DFT results

HSE predicts that a (110)-oriented Cd2 Po1 S1 surface (space group I$\bar{4}$2d, No. 122) (8.9 Å thick layer) has a calculated band gap E$_{g}$ of 1.86 eV. As measured, GeS (orthorhombic (GeS-type, Pnma)) has an ionisation energy of 5.7 eV (photoemission). HISS predicts that a sheet of GeS (space group P63mc) (2 layers) (remark: doubtful) has an ionization potential of 7.09 eV. HSE gives Hf3SnO8 (space group P2) a ρ of 8.998 g/cc, an average nearest-neighbor distance of 2.030 Å, a unit cell dimension a of 4.855 Å, a lattice parameter b of 5.714 Å, a lattice parameter c of 5.204 Å and a β (conventional cell) of 90.43 °. DFT-LDA predicts that Pt1 S1 Se2 Y4 (space group P2/m, No. 10) has a near-Fermi-level density of states (DOS, window half-width ≈ 0.4 eV) of 0.572 states/eV per atom. DFT-LDA gives BaAgSbSe3 (space group P21/m) an electron effective mass m* of 0.23 mₑ. HSE predicts that Zr substituting for La (next to 1 Ag and 2 Rh) in La8Rh5Ag (space group I-4) (1 in 16) (remark: doubtful) has an energy of substitution of 0.64 eV. r²SCAN gives the $\mathrm{In_{Zn}}$ defect (site 2 of 2) in Hg1 Mg1 Te4 Zn2 (space group R3m, No. 160) (on 1 of 8 sublattice sites) a unit cell dimension a of 4.510 Å, a lattice parameter c of 44.07 Å, an average nearest-neighbor distance at the 4-coordinate dopant site of 2.894 Å and a relative change in volume per atom of 2.619 %. rev-vdW-DF2 predicts that the $\mathrm{V_{Ge}}$ (q = 0) defect (site 2 of 5) in ordered Sn$_{0.3125}$Ge$_{0.3125}$Si$_{0.375}$ (space group P1, No. 1) (supercell size: 32 atoms) has a calculated E$_{gap}$ (HOMO-LUMO) of 0.000 eV. GGA-PBEsol gives the $\mathrm{V_{Al}}$ (q = 0) defect (6-fold site) in Al7 Cu2 Sc3 (space group C2/m, No. 12) (supercell size: 36 atoms) a near-Fermi-level density of states (DOS, window half-width ≈ 0.4 eV) of 0.489 states/eV per atom. GGA-PBEsol gives the $\mathrm{Cr_{Y}}$ defect (15-fold site) in Mn5Si3-type Y$_{5}$Si$_{3}$ (on 1 of 20 sublattice sites) a near-Fermi-level density of states (DOS, window half-width ≈ 0.4 eV) of 0.664 states/eV per atom, a spin polarisation near the Fermi level of 4.26 %, a net spin magnetization integrated over the cell of 2.845 μ_B and a maximum spin magnetic moment on a single atom of 3.583 μ_B. GGA-PBEsol gives I3 In1 K1 (space group R3, No. 146) a formation enthalpy of -1.04 eV/atom. GGA-PBEsol predicts that a (10$\bar{1}$1)-cut slab of As2 La1 Zn2 (roughly 10 angstroms thick, using the ordered phase's crystallographic axes, outermost zinc atoms replaced by magnesium) has an average nearest-neighbor distance of 2.612 Å, a distance between the outermost atomic planes of 8.333 Å and a distance from a substituted site to the nearest host atom in the film of 2.517 Å. r²SCAN gives a (100)-cut slab of Ag2 In1 Mg2 (roughly 8 angstroms thick, using the ordered phase's crystallographic axes, outermost silver atoms replaced by mercury) a workfunction of 3.98 eV. EAM (force field) gives a (010)-oriented Fe3 Ni1 surface (space group Immm, No. 71) (9.8 Å thick layer) a specific surface energy of 1.61 J/m2. HSE predicts that a (001)-oriented Ir1 La3 Pt1 surface (space group C2/m, No. 12) (9.4 Å thick layer) (remark: doubtful: it includes the strain energy of another functional's geometry) has a specific surface energy of 0.52 J/m2. GGA-PBEsol predicts that Hf2 Ti1 Zn10 Zr7 (space group I4mm, No. 107) has a shear sound speed (polycrystalline) of 2.533 km/s and a θ$_{D}$ from the mean sound velocity of 325.3 K. r²SCAN predicts that Al1 Au2 La1 Zn1 (space group I$\bar{4}$m2, No. 119) has a formation enthalpy of -0.71 eV/atom. HSE gives the $\mathrm{V_{Pt}}$ (q = 0) defect (site 1 of 4) in Ca2 Hf1 P3 Pt7 (space group I$\bar{4}$m2, No. 119) (vs. pure elements, 26 atoms/cell) (remark: doubtful: it includes the strain energy of another functional's geometry) a ΔE$_{f}$ of 2.38 eV. GGA-PBEsol gives Al2 In1 O6 Sc1 (space group Cm, No. 8) an electron effective mass m* of 0.41 mₑ. r2SCAN+rVV10 predicts that ordered Sn$_{0.75}$Ge$_{0.25}$O (space group P1, No. 1) has an average distance from Sn to its 3 nearest neighbors of 2.129 Å. HSE12s gives Ag1 Ba1 Mg1 (space group P4/nmm, No. 129) a calculated band gap E$_{g}$ of 0.00 eV. r²SCAN predicts that La3Al2 (space group P4/mbm) has a unit cell dimension a of 8.142 Å and a lattice parameter c of 4.763 Å. HSE predicts that Ag5 Se4 Sr1 (space group Immm, No. 71) has a near-Fermi-level density of states (DOS, window half-width ≈ 0.4 eV) of 0.341 states/eV per atom. r²SCAN gives a (100)-oriented Al1 As5 Ga2 In2 surface (space group I$\bar{4}$m2, No. 119) (4.1 Å thick layer) a conduction band minimum below the vacuum level of 3.73 eV.